## ordered YAl₀.₅Ga₀.₅WO₆ (P-3, No. 147), in the Sc₂AlGaW₂O₁₂ lattice
r2SCAN+D3(BJ)-ATM results
calculated band gap: 3.58 eV

## ordered CdS₀.₂₅Te₀.₃₇₅Se₀.₃₇₅ (P1, No. 1)
LDA results
calculated band gap: 0.41 eV

## Ta2W2Cu (C2/m), on the lattice of Ta2W2Mo
HSE06 results
calculated band gap: 0.00 eV

## Zr2MgAl (Pmmm)
PBEsol results
volume: 20.0 Å³/atom

## Y2BiO2 (I4/mmm), +1.2% biaxial strain in the (100) plane
r2SCAN results
density of states within about 0.2 eV of the Fermi level: 0.118 states/eV per atom
energy relative to the unstrained cell: 1.532 meV/atom
mean in-plane stress, positive in tension: 1.147 GPa

## Ga₂BNAs₂ (Cm, No. 8)
HSEsol results
density of states within about 0.4 eV of the Fermi level: 0.057 states/eV per atom

## Ti₆N (P-31m, No. 162)
PET-MAD-S 1.6 (machine-learned potential) results
bulk modulus: 124 GPa

## CdBa₃O₄ (Cmmm, No. 65)
PBEsol results
bulk modulus: 63 GPa

## Lu₂TeH₄ (R-3m, No. 166)
r2SCAN results
elastic constant C13: 29.25 GPa
elastic constant C33: 195.8 GPa
elastic constant C44: 51.23 GPa
Poisson's ratio (Hill average): 0.203
longitudinal speed of sound in a polycrystal: 4.304 km/s
transverse speed of sound in a polycrystal: 2.627 km/s

## SnGeSc2S5 (R3m)
rVV10 results
bulk modulus: 31 GPa

## K3VS2Se2 (Cmm2)
SevenNet-0 (machine-learned potential) results
volume: 59.9 Å³/atom

## ordered Sn₀.₁Ge₀.₉ (I-4m2, No. 119)
GFN1-xTB (tight binding) results
lowest optical phonon at the zone centre (negative if imaginary): 37.32 cm⁻¹

## zinc-blende SiGe (F-43m), at 6 GPa
r2SCAN results
Poisson's ratio (Hill average): 0.244
longitudinal speed of sound in a polycrystal: 6.921 km/s
transverse speed of sound in a polycrystal: 4.027 km/s
elastic Debye temperature: 489.9 K

## ScVO4 (Cmcm)
r2SCAN+rVV10 results
volume: 12.8 Å³/atom
measured: ScVO4 (I41/amd): volume 11.72 Å³/atom (diffraction)

## Cu₂Ti (Cmcm, No. 63)
optPBE-vdW results
volume: 13.6 Å³/atom

## ordered Zn₀.₂₅Cd₀.₇₅Se₀.₅Te₀.₅ (Cmm2, No. 35)
r2SCAN results
volume: 30.2 Å³/atom

## Au₅Pt (Cmmm, No. 65), (100) biaxial strain, ε = -3.6%
AM05 results
calculated band gap: 0.00 eV

## AlTlHgSeTe₃ (P1, No. 1)
r2SCAN results
lowest optical phonon at the zone centre (negative if imaginary): 34.41 cm⁻¹

## Pb₅Sn₂Si (R3m, No. 160)
r2SCAN results
bulk modulus: 35 GPa

## TiAu5 (Cmmm)
PBEsol+SOC results
density of states within about 0.2 eV of the Fermi level: 0.758 states/eV per atom
largest spin moment on one atom: 0.433 μB
largest orbital moment on one atom, in size: 0.017 μB

## ordered Sr₀.₂₅Ca₀.₇₅S (P4/mmm, No. 123)
PBEsol results
remark: without LO-TO splitting
highest zone-center phonon frequency: 285 cm-1

## Ge₃S₂SeTe₃ (R3, No. 146)
optB86b-vdW results
remark: doubtful: it includes the strain energy of another functional's geometry
formation energy: -0.11 eV/atom

## zinc-blende GaN (F-43m), at 4 GPa
GLLB-SC results
calculated smallest direct gap: 3.118 eV
measured: GaN (zincblende, F-43m) at ambient pressure: band gap 3.3 eV (low temperature)

## VGeO₄ (I-4, No. 82), -2% axial strain in the [001] direction
HISS results
lowest optical phonon at the zone centre (negative if imaginary): 126.7 cm⁻¹

## Al₇Ag (P4/mmm, No. 123)
PET-OMAD-S (machine-learned potential) results
elastic constant C44: 34.74 GPa
Poisson's ratio (Hill average): 0.330
longitudinal speed of sound in a polycrystal: 5.783 km/s
transverse speed of sound in a polycrystal: 2.914 km/s
elastic Debye temperature: 383.9 K

## InIrZrMg (F-43m, No. 216)
r2SCAN results
volume: 17.9 Å³/atom

## In₄Tl₃RbSe₄ (Cm, No. 8)
HSE06 results
formation energy: -0.53 eV/atom

## PtVSi (P6₃/mmc, No. 194)
LDA results
density of states within about 0.2 eV of the Fermi level: 1.046 states/eV per atom
spin polarisation near the Fermi level: 2.62 %
largest spin moment on one atom: 0.052 μB

## W2NiAl3 (R-3m), -1.5% uniaxial strain along [0001]
EAM (force field) results
remark: doubtful: it relaxed to a cell whose proportions differ from the given one's by over 8%
energy relative to the unstrained cell: 1.935 meV/atom
uniaxial stress, positive in tension: -2.701 GPa

## zirconium digermanide (ZrGe₂) (Fddd, No. 70), in the TaGe₂ lattice
PET-OMAD-S (machine-learned potential) results
lowest optical phonon at the zone centre (negative if imaginary): 119.3 cm⁻¹

## ZnCaBa (P4/mmm, No. 123)
PBEsol results
remark: without LO-TO splitting
highest zone-center phonon frequency: 167 cm-1

## Ba2ZnH6 (P-3m1)
HSE06 results
calculated band gap: 2.49 eV